Simulation summary

Within r2SCAN, La2Y2Lu2O9 (P3m1) (remark: doubtful) is found to have a reciprocal of the direction-averaged inverse hole effective mass of 5.524 mₑ. Within PBEsol, ordered Ge0.25Si0.75 (#8) ([100] axis strained by +1%, remaining dimensions unchanged) is found to have a reciprocal of the direction-averaged inverse hole effective mass of 0.179 mₑ, an elastic strain energy of 1.097 meV atom⁻¹ and a uniaxial tensile stress (negative in compression) of 1.700 GPa. ordered MoS0.25Se1.25Te0.5 (#6) (under uniaxial strain of -0.75% in the [010] direction) was studied in LDA, where its reciprocal of the direction-averaged inverse hole effective mass equals 1.063 mₑ. Within WC, Rb4SnO4 (P-1) (+1% uniaxial strain along [100]) (remark: doubtful) is found to have a reciprocal of the direction-averaged inverse hole effective mass of 2.671 mₑ. ordered GaSe0.5S0.5 (#156) was studied in LDA, where its reciprocal of the direction-averaged inverse hole effective mass equals 0.260 mₑ. Within LDA, gallium scandium nitride (Ga5ScN6) (#146) (keeping the Ga5AlN6 lattice) is found to have a reciprocal of the direction-averaged inverse hole effective mass of 0.621 mₑ. bismuth selenide bromide (#62) (keeping the BiSBr lattice) was studied in PBEsol+D3, where its reciprocal of the direction-averaged inverse hole effective mass equals 0.543 mₑ. chromium difluoride (#14) ([100] axis strained by +2.25%, remaining dimensions unchanged) was studied in r2SCAN (remark: doubtful), where its reciprocal of the direction-averaged inverse hole effective mass equals 5.410 mₑ. AlB3N4 (#38) (at p = 1.5 GPa) was studied in GFN1-xTB (tight binding) (remark: doubtful: it relaxed to a cell whose proportions differ from the given one's by over 8%), where its reciprocal of the direction-averaged inverse hole effective mass equals 1.408 mₑ. Within PBE, Sc2InGaO6 (R3) (-1.5% biaxial strain in the (0001) plane) (remark: doubtful) is found to have a reciprocal of the direction-averaged inverse hole effective mass of 1.950 mₑ. Within RPBE+D3, an isolated sheet of BiSbSeTe2 (+1.6% in-plane uniaxial strain perpendicular to the shortest lattice vector) (remark: doubtful) is found to have a reciprocal of the direction-averaged inverse hole effective mass of 0.544 mₑ. Within PW91, ordered Ga0.8Al0.2As (#8) (under uniaxial strain of -2% in the [010] direction) is found to have a reciprocal of the direction-averaged inverse hole effective mass of 0.076 mₑ. Within r2SCAN, an isolated sheet of ordered TiS0.5Se1.5 is found to have a reciprocal of the direction-averaged inverse hole effective mass of 0.481 mₑ. ordered Sn0.25Ge0.25Si0.5O2 (#65) (biaxially strained by +1.6% in the (001) plane) was studied in RPBE+D3, where its reciprocal of the direction-averaged inverse hole effective mass equals 1.438 mₑ. Within PBEsol, cubic perovskite yttrium monoaluminate (at p = 2.5 GPa) is found to have a reciprocal of the direction-averaged inverse hole effective mass of 0.729 mₑ. Within PBEsol, wurtzite zinc(II) sulfide is found to have a reciprocal of the direction-averaged inverse hole effective mass of 0.437 mₑ. In experiments on it, the hole mass is 0.49 m_e (in the basal plane, top). Within r2SCAN, yttrium scandium indium nitride (Y3Sc2InN6) (#8) is found to have a reciprocal of the direction-averaged inverse hole effective mass of 0.415 mₑ. Within PBE, wurtzite CdS (P63mc) is found to have a reciprocal of the direction-averaged inverse hole effective mass of 0.337 mₑ. Experiment gives it a hole mass of 0.8 m_e (300 K). Within PBE, hexagonal yttrium(III) oxide (#164) is found to have a reciprocal of the direction-averaged inverse hole effective mass of 0.901 mₑ. ordered PbHf0.5Ti0.5O3 (#123) was studied in LDA (remark: doubtful), where its reciprocal of the direction-averaged inverse hole effective mass equals 0.448 mₑ. Within PBEsol+U, lead tin titanium oxide (Pb2SnTiO6) (#160) is found to have a reciprocal of the direction-averaged inverse hole effective mass of 0.885 mₑ. WO3 (P4/nmm) was studied in WC (remark: doubtful), where its reciprocal of the direction-averaged inverse hole effective mass equals 1.681 mₑ. 3R-MoSSe (#160) (biaxially strained by -2% in the (0001) plane) was studied in GFN1-xTB (tight binding) (remark: doubtful: it relaxed to a cell whose proportions differ from the given one's by over 8%), where its reciprocal of the direction-averaged inverse hole effective mass equals 1.239 mₑ, its elastic strain energy equals 8.267 meV atom⁻¹ and its mean biaxial stress (tension positive) equals -3.642 GPa. ordered W0.5Mo0.5S0.5Te1.5 (#26) ((001)-plane biaxial strain: +3%, cell clamped out of plane) was studied in rev-vdW-DF2, where its reciprocal of the direction-averaged inverse hole effective mass equals 1.368 mₑ, its elastic strain energy equals 21.64 meV atom⁻¹ and its mean biaxial stress (tension positive) equals 4.686 GPa. ordered Mg0.125Cd0.25Zn0.625S (#156) was studied in PBEsol, where its reciprocal of the direction-averaged inverse hole effective mass equals 0.531 mₑ. Within PBE+D3(BJ), KNa2SbBr6 (#83) is found to have a reciprocal of the direction-averaged inverse hole effective mass of 0.472 mₑ. ordered In0.5Al1.5O3 (#8) was studied in PBE+D3(BJ), where its reciprocal of the direction-averaged inverse hole effective mass equals 2.551 mₑ. Within PBE, Mg3Hg2ZnS6 (P3m1) is found to have a reciprocal of the direction-averaged inverse hole effective mass of 0.477 mₑ, a Hill-averaged shear modulus GH of 18.58 GPa, a Hill-averaged Young's modulus of 50.08 GPa, an elastic stiffness c11 of 79.69 GPa and an elastic stiffness c12 of 43.85 GPa. cesium manganese sulfide (Cs2MnS2) (#72) was studied in PBEsol (remark: doubtful), where its reciprocal of the direction-averaged inverse hole effective mass equals 2.301 mₑ. PbSrTiZrO6 (#216) was studied in r2SCAN (remark: doubtful), where its reciprocal of the direction-averaged inverse hole effective mass equals 1.457 mₑ. hafnium zirconium tin oxide (Hf2ZrSnO8) (#1) (under uniaxial strain of +2.4% in the [001] direction) was studied in PBEsol (remark: doubtful), where its reciprocal of the direction-averaged inverse hole effective mass equals 2.134 mₑ. Within LDA, monoclinic GaAlO3 (+2.25% [001]/[010] shear strain) is found to have a reciprocal of the direction-averaged inverse hole effective mass of 4.000 mₑ, an elastic strain energy of 0.934 meV atom⁻¹ and a shear stress of 1.377 GPa.